Simulation summary

| Compound | Symmetry | System | expt. | Functional | Remark | Result |
|---|---|---|---|---|---|---|
| TaMg<sub>6</sub>O<sub>8</sub> | Cmme, orthorhombic | gap: G0W0, wavelength: 589, thickness: 500 | - | an independent-particle absorption spectrum (r²SCAN, shifted to G0W0's gap) | - | calculated optical absorption edge minus bandgap 0.34 eV; refractive index at a wavelength of 589 nm 1.86; birefringence (λ = 589 nm) 0.261 |
| TaIrK<sub>2</sub>O<sub>6</sub> | Fm-3m, cubic | (110) face | - | r²SCAN | - | WF 5.53 eV |
| TaOsSb3 | P-4c2 | (103) surface | - | r²SCAN | perhaps lowered by a distortion | E<sub>surf</sub> 0.68 J m-2 |
| Bi<sub>3</sub>Ca<sub>2</sub>Ba | P-62m, hexagonal | - | - | rev-vdW-DF2 | - | E<sub>form</sub> -0.83 eV per atom |
| chalcopyrite CdSiAs2 | I-42d | (101) surface | - | r²SCAN+rVV10 | - | E<sub>surf</sub> 0.90 J m-2 |
| Ti<sub>5</sub>N<sub>2</sub> | C2/c, monoclinic | - | - | r²SCAN | - | K<sub>0</sub> 183 GPa |
| TaCu<sub>2</sub>LiS<sub>4</sub> | P-42m, tetragonal | temperature: 300 | - | HSE06 | - | c-axis κ<sub>l</sub> at T = 300 K obtained by solving the BTE at the HSE06 level 1.92 W/(m K) |
| TiLaSbO<sub>6</sub> | P6<sub>3</sub>22, hexagonal | - | - | PBEsol, quasi-harmonic to first order | - | average linear thermal expansion coefficient at 300 K (PBEsol) 4.7 ×10⁻⁶ K⁻¹; average α<sub>L</sub> (PBEsol, 300–1000 K) 6.0 ×10⁻⁶ K⁻¹; PBEsol Grüneisen parameter γ at 300 K 0.83; thermal pressure coefficient αK_T at 300 K (PBEsol) 1.95 MPa/K |
| wurtzite AlSb | P63mc | temperature: 300 | AlSb (F-43m): thermal conductivity 0.6 W/(cm K) (298 K, lattice part) | Boltzmann equation in r²SCAN | - | orientationally averaged κ<sub>lat</sub> at 300 K from r2SCAN 50.5 W/(m K); r2SCAN BTE phonon thermal conductivity κ<sub>ph</sub> in the direction of poorest heat conduction at 300 K 48.91 W/(m K); ratio of maximum to minimum directional lattice thermal conductivity at 300 K from the Boltzmann transport equation with the r2SCAN functional 1.05; r2SCAN BTE mode-averaged phonon linewidth normalized by frequency at 300 K 0.18 %; ratio of coherence conductivity κ<sub>c</sub> to total lattice thermal conductivity κ<sub>L</sub> at 300 K (BTE with the r2SCAN functional) 0.03 % |
| IrHfLiSi | F-43m, cubic | temperature: 300 | - | Boltzmann equation in PET-MAD, on a structure that the potential relaxed and DFT didn't | - | orientationally averaged κ<sub>ph</sub> at T = 300 K from the BTE with MLIP force constants 4.98 W/(m K); lattice thermal conductivity along the most conductive direction at 300 K from the Boltzmann transport equation with a machine-learned potential 4.98 W/(m K); smallest principal value of the MLIP-based BTE lattice thermal conductivity tensor at 300 K 4.98 W/(m K); κ<sub>L</sub>,max/κ<sub>L</sub>,min at 300 K (MLIP, BTE) 1.00; average lattice thermal conductivity without isotope scattering at 300 K from the Boltzmann transport equation with a machine-learned interatomic potential 5.02 W/(m K); average fractional linewidth Γ/ω at T = 300 K from the phonon BTE with an ML potential 1.45 % |
| L10 CuNi | P4/mmm, tetragonal | - | - | r²SCAN, from the optical spectrum | - | plasma frequency of the conduction electrons 6.39 eV |
| ZnCuLi<sub>4</sub>Si<sub>2</sub> | P-6m2, hexagonal | - | - | r²SCAN | - | volume per atom 15.2 Å^3/atom |
| YTh2Sn2S3 | I4/mmm | - | - | r²SCAN+rVV10 | - | ρ<sub>calc</sub> 7.73 g/cc; energy above the convex hull of competing phases 61 meV atom⁻¹; crystal binding energy relative to isolated atoms 5.83 eV per atom; DOS(E<sub>F</sub>) 0.57 per eV per atom |
| In<sub>5</sub>RbTe<sub>8</sub> | I-4m2, tetragonal | - | - | HSE06 | - | calculated band gap 1.20 eV |
| Ni<sub>3</sub>Dy<sub>2</sub>B<sub>6</sub> | Cmmm, orthorhombic | - | - | r²SCAN | - | ρ<sub>calc</sub> 8.19 g/cc; energy above the convex hull of competing phases 4 meV atom⁻¹; DOS(E<sub>F</sub>) 0.32 per eV per atom |
| InGeSe | P-3m1 | carriers: electrons | - | PBEsol, with HSE06's band energies | - | percentage of n-type resistivity due to acoustic-phonon scattering, rounded to the nearest 5% 5 %; electron density-of-states effective mass (HSE06) 0.09 m0 |
| Ga<sub>5</sub>Co<sub>6</sub>Fe | Cmmm, orthorhombic | - | - | r²SCAN | - | plasma frequency anisotropy ω<sub>p</sub>,mid/ω<sub>p</sub>,max along the principal axes 0.89; flat-surface solar absorptance 44 %; visible light transmittance of a film 10 nm thick 22 %; −Re(ε)/Im(ε) at a wavelength of 555 nm 0.04; reflectivity R(λ = 555 nm) 54 %; polarization contrast in reflectance at 555 nm 4 points |
| MgSr<sub>2</sub>F<sub>6</sub> | P-3m1, trigonal | - | - | r²SCAN0 | - | calculated minimum direct band gap 11.08 eV; ρ<sub>calc</sub> 4.70 g/cc |
| SrTcO3 | Pm-3m | - | - | r²SCAN | - | volume per atom 12.4 Å^3/atom |
| TaCr2 | Fd-3m | - | TaCr2 (P63/mmc): volume 14.11 Å³/atom (diffraction) | r²SCAN+rVV10 | - | volume per atom 13.6 Å^3/atom |
| HgAg<sub>2</sub>SiTe<sub>4</sub> | I-42m, tetragonal | - | - | r²SCANh | - | calculated minimum direct band gap 0.71 eV; ρ<sub>calc</sub> 6.31 g/cc; energy above the convex hull of competing phases 0 meV atom⁻¹ |
| GaHf<sub>7</sub>O | P3m1, trigonal | - | - | r²SCAN | - | volume per atom 19.2 Å^3/atom |
| GaNb<sub>2</sub>C MAX phase | P6<sub>3</sub>/mmc, hexagonal | (10-11) face | - | r²SCAN | - | E<sub>surf</sub> 2.25 J m-2 |
| Sc<sub>4</sub>CaB<sub>4</sub>ON<sub>2</sub> | P3m1, trigonal | - | - | r²SCAN | - | shear modulus G 159 GPa; elastic modulus 370 GPa |
| Ba9Mn7O21 | R-3c | - | - | r²SCAN | - | ρ<sub>calc</sub> 6.01 g/cc; energy above the convex hull of competing phases 1 meV atom⁻¹; crystal binding energy relative to isolated atoms 5.36 eV per atom |
| CuPdO2 | I4122 | temperature: 300 | - | HSE06 | without scattering by spins | largest eigenvalue of the κ<sub>l</sub> tensor at 300 K (HSE06 + BTE) 77.29 W/(m K); average lattice thermal conductivity without isotope scattering at 300 K from the Boltzmann transport equation using HSE06 80.84 W/(m K); a-axis lattice thermal conductivity at 300 K (BTE, HSE06) 77.29 W/(m K); BTE-calculated LTC along the b axis at 300 K using HSE06 77.29 W/(m K); c-axis κ<sub>l</sub> at T = 300 K obtained by solving the BTE at the HSE06 level 72.51 W/(m K) |
| Bi<sub>2</sub>SeS<sub>2</sub> | R-3m, rhombohedral | temperature: 900, bands: hse06, carriers: holes, doping: 19 | - | AMSET without the carriers' screening of phonons (r²SCAN's bands fitted to HSE06's, with spin-orbit coupling) | - | AMSET thermopower at 900 K for 10¹⁹ cm⁻³ hole doping 376 uV/K |
| Nb<sub>2</sub>BaO<sub>6</sub> | Cm, monoclinic | - | - | r²SCAN | - | shear modulus G 49 GPa; elastic modulus 130 GPa |
| SeO<sub>2</sub> | P4<sub>2</sub>/mbc, tetragonal | (100) face | - | r²SCAN+rVV10 | - | E<sub>surf</sub> 0.45 J m-2 |
| BaAu2O4 | I41/a | - | - | B3LYP | - | calculated minimum direct band gap 3.35 eV; ρ<sub>calc</sub> 8.86 g/cc |
| Re<sub>2</sub>Mg<sub>5</sub>H<sub>12</sub> | R-3m, rhombohedral | - | - | HSE06 | - | calculated minimum direct band gap 2.97 eV; calculated E<sub>gap</sub> with SO coupling 2.73 eV |
| 15R-ZnS | R3m, rhombohedral | - | - | r²SCANh | - | net magnetization 0.00 μ_B/atom |